DFT results

crystal  symmetry  case  measured  method  remark  calculated VBM–CBM gap [eV]
Ag₃CuY₄Se₈  P3m1, No. 156  -  -  HSE06 hybrid DFT  -  2.4
Co₄LaB₄  P4₂/n, No. 86  (001) facet, 3.8 Å thick film  -  HSE06 hybrid DFT  -  0.0
GaInCuTe₄  P222, No. 16  -  -  HSE06 hybrid DFT  -  0.0
SrUO4  R-3m  (11-20) surface, 5.8 Å film  -  r2SCAN+D3(BJ)-ATM  -  2.0
Lu₂Te₃  R-3, No. 148  (11-20) facet, 7.3 Å thick film  -  HSE06 hybrid DFT  -  1.9
Pt₃VS₂Se₆  Pm, No. 6  -  -  HSE06+D3(BJ)  -  0.0
BaPbCa2SbBiS  I4mm  -  -  HSE06 hybrid DFT  -  0.8
La4Zn3Ga  R-3m  (11-20) surface, 13.1 Å film  -  DFT (PBEsol)  -  0.0
ZnNi₂ScY  Imm2, No. 44  -  -  r2SCAN meta-GGA  -  0.0
LaCa₂N₂  R-3m, No. 166  (11-20) facet, 5.5 Å thick film  -  HISS  -  0.0
In2Au2Sn  P21/m  -  -  HSE06 hybrid DFT  -  0.0
SnTiSr₂O₆  Fm-3m, No. 225  -  -  HSE06 hybrid DFT  -  4.9
Al₂Ge₂O₇  P2₁/c, No. 14  (010) facet, 14.4 Å thick film  -  HSEsol  -  4.9
CaSe  P63/mmc  -  CaSe (NaCl structure, Fm-3m): band gap = 3.85 eV (2 K, indirect, X-Gamma)  r2SCAN0  -  3.5
Zr3RuZn2  P-3m1  (10-10) surface, 12.0 Å film  -  HSE06 hybrid DFT  -  0.0
Ir₂MnHf₃  P4/mmm, No. 123  (110) facet, 9.2 Å thick film  -  HSE06 hybrid DFT  -  0.0
Pb3ZnSSe3  Amm2  -  -  HSE06 hybrid DFT  -  1.0
SnO₂  P6₃22, No. 182  -  SnO2 (rutile, P42/mnm): band gap = 3.62 eV (298 K)  DD-RSH-CAM  -  6.4
CuNb₆P₂  P-62m, No. 189  -  -  HSE06 hybrid DFT  -  0.0
Cu₈Au₂Ge  -  thin film exposing the (100) face, ≈13-Å-thick layer with the outermost Au substituted by Hg, indices in the ordered crystal's lattice basis  -  v2-sregTM  -  0.0
WPt8  I4/mmm  (001) surface, 7.8 Å film  -  r2SCAN+SOC  -  0.0
Sn₂Al₂Ba₃  -  thin film exposing the (100) face, thickness ≈ 11 Å, In substituted for the outermost Al  -  HISS  -  0.0
Ga₄Ba₉  I4/m, No. 87  -  -  HSE06 hybrid DFT  -  0.0
GdPdTl  P-62m  (10-10) surface, 6.7 Å film  -  HISS  -  0.0
Ag₂YLa  Fm-3m, No. 225  (110) facet, 7.8 Å thick film  -  r2SCAN+SOC  -  0.0
ZnPd₆La₂  P-3m1, No. 164  (10-11) facet, 7.6 Å thick film  -  DFT (PBEsol)  -  0.0
CsCl-type AgLa  -  (110) facet, 8.0 Å thick film  bulk AgLa (Pm-3m): band gap = 0 eV (a metal, no gap)  HSE06 hybrid DFT  -  0.0
Sc5S2  C2/c  (001) surface, 12.4 Å film  -  r2SCAN meta-GGA  -  0.0
V₂CuO₆  P-1, No. 2  -  -  HSE06 hybrid DFT  -  3.3
FeSrO₂Cl  C2/m, No. 12  (110) facet, 10.8 Å thick film  -  HSE06 hybrid DFT  not the ground state  2.8
Cu₂GeSeTe₂  Imm2, No. 44  (100) facet, 4.2 Å thick film  -  vdW-DF-C09  -  0.8
Zn₂Cu₄SiGeSe₆Te₂  Pm, No. 6  -  -  r2SCAN meta-GGA  doubtful: the gap is so narrow that the bands may be crossed or inverted  0.1